* Al2SeSi2Te (space group P2/m): HSE calculated energy band gap 1.63 eV
* AlO3Ti (space group R-3), +1% biaxial strain in the (0001) plane: r²SCAN D(E) averaged from about 0.2 eV below to about 0.2 eV above EF 0.399 states/eV per atom, spin polarization near the Fermi level 100 %, maximum local spin moment 0.860 μB, energy difference ΔE with respect to the unstrained lattice 2.519 meV per atom, mean in-plane stress (negative in compression) 4.426 GPa
* Ag2IrSc4Zn (space group R-3m): r2SCAN+SOC calculated energy band gap 0.00 eV
* Co4PdPt2 (space group R3m): GGA-PBEsol spin polarization near the Fermi level -66.76 %, maximum local spin moment 1.917 μB
* ZrW2NbC4 (space group C2/m), +0.8% biaxial strain in the (001) plane: AM05 D(E) averaged from about 0.2 eV below to about 0.2 eV above EF 0.277 states/eV per atom
* chalcopyrite As2MgSi (space group I-42d), -3% biaxial strain in the (100) plane: SevenNet-0 (machine-learned potential) energy difference ΔE with respect to the unstrained lattice 8.659 meV per atom, mean in-plane stress (negative in compression) -1.894 GPa
* Hf2Ni2SiGe3 (space group Amm2): HSE D(E) averaged from about 0.2 eV below to about 0.2 eV above EF 0.184 states/eV per atom
* KLaO6Sn2 (space group P4/mmm): HSE06@PBE calculated smallest direct gap 3.712 eV
* C3Ge6Si5 (space group Cm): HSE (remark: doubtful) calculated smallest direct gap 0.246 eV
* high-pressure clinoenstatite (MgSiO3) (space group C2/c), +1.8% shear strain between [001] and [010]: GGA-PBEsol electron effective mass m* 0.41 m_0
* InGa3Se4Te2 (space group Cm): r²SCAN E_form -0.57 eV atom⁻¹
* Al3AsSb2 (space group Cm), on the lattice of Ga3AsSb2: GGA-PBEsol calculated energy band gap 0.00 eV
* W2RuB2 (space group P4/mbm): MS-B86bl (remark: doubtful: it includes the strain energy of another functional's geometry) E_form -0.23 eV atom⁻¹
* Al6PtRu5 (space group Cmmm): r²SCAN density 8.942 g/cm^3, mean nearest-neighbour distance 2.564 angstrom, a-axis lattice constant 4.222 angstrom, b 12.66 angstrom, lattice parameter c 5.990 angstrom, ⟨dNN⟩ (Ru site, 8-fold coordination) 2.582 angstrom
* Al4Cu2Rh (space group Cmmm), +1% biaxial strain in the (001) plane: r²SCAN D(E) averaged from about 0.2 eV below to about 0.2 eV above EF 0.228 states/eV per atom, mean in-plane stress (negative in compression) 2.768 GPa
* monoclinic InNbO4: MACE-MPA-0 (machine-learned potential) volume 12.6 Å³/atom [observed: volume = 11.96 Å³/atom (diffraction)]
* Hf4Rh4Sb3As (space group P-43m), on the lattice of Ti4Rh4Sb3As: M06-SX calculated energy band gap 1.75 eV
* Ba2O6TaTi (space group Fm-3m), at 1.5 GPa: r²SCAN a-axis lattice constant 8.086 angstrom, density 7.532 g/cm^3, mean nearest-neighbour distance 2.186 angstrom, smallest first-neighbour distance of titanium 2.026 angstrom, distance from titanium to the furthest atom in its first coordination sphere 2.026 angstrom, volumetric strain -0.818 %
* Gd3MgO (space group R-3m): SCAN+rVV10 calculated energy band gap 0.00 eV
* LuO4Y (space group Cm): MACE-MPA-0 (machine-learned potential) GH 59.77 GPa, Young's modulus E in the Hill approximation 159.4 GPa, Voigt-Reuss-Hill Poisson ratio ν_VRH 0.334, aggregate compressional wave velocity VP 5.795 km/s, transverse sound velocity vt of the polycrystalline aggregate 2.897 km/s, elastic-constant Debye temperature TD 414.3 K
* AuMgY2 (space group Fm-3m), +1% biaxial strain in the (111) plane: r²SCAN volume 25.0 Å³/atom
* TiPdNiAl (space group P-6m2), +1% biaxial strain in the (10-10) plane: vdW-DF2 (remark: doubtful: the differences between the cells may be largely numerical noise or rounding) D(E) averaged from about 0.2 eV below to about 0.2 eV above EF 0.802 states/eV per atom
* Sc2Ir3PdSi4 (space group P-4m2): HSE volume 15.8 Å³/atom
* CrFeMn2 (space group Fm-3m): r²SCAN (remark: doubtful) E_form 0.03 eV atom⁻¹
* AlB3N2P2 (space group Pmm2): GFN1-xTB (tight binding) volume 12.4 Å³/atom
* PbCdSnTe3 (space group P3m1): PET-OMat-S (machine-learned potential) E_form -0.33 eV atom⁻¹
* Co6RhRu3 (space group P3m1), +4.5% uniaxial strain along [1-100]: HSEsol D(E) averaged from about 0.2 eV below to about 0.2 eV above EF 0.476 states/eV per atom, spin polarization near the Fermi level -16.68 %, maximum local spin moment 2.208 μB
* BiBr6Cs2In (space group Fm-3m), +2% biaxial strain in the (001) plane, other dimensions held: HSE calculated energy band gap 1.63 eV
* Cd5HgS4Se2 (space group P3m1): SevenNet-0 (machine-learned potential) lowest Γ-point phonon frequency excluding acoustic modes (imaginary reported as negative) 19.57 cm^-1
* C2GeNb (space group P3m1), -1% biaxial strain in the (0001) plane: MACE-MPA-0 (machine-learned potential) volume 13.0 Å³/atom
* C12Cl8N4S2 (space group C2/m), at 2 GPa: HISS calculated energy band gap 1.42 eV
* AsTaTe (space group Immm): r2SCAN+SOC D(E) averaged from about 0.2 eV below to about 0.2 eV above EF 0.477 states/eV per atom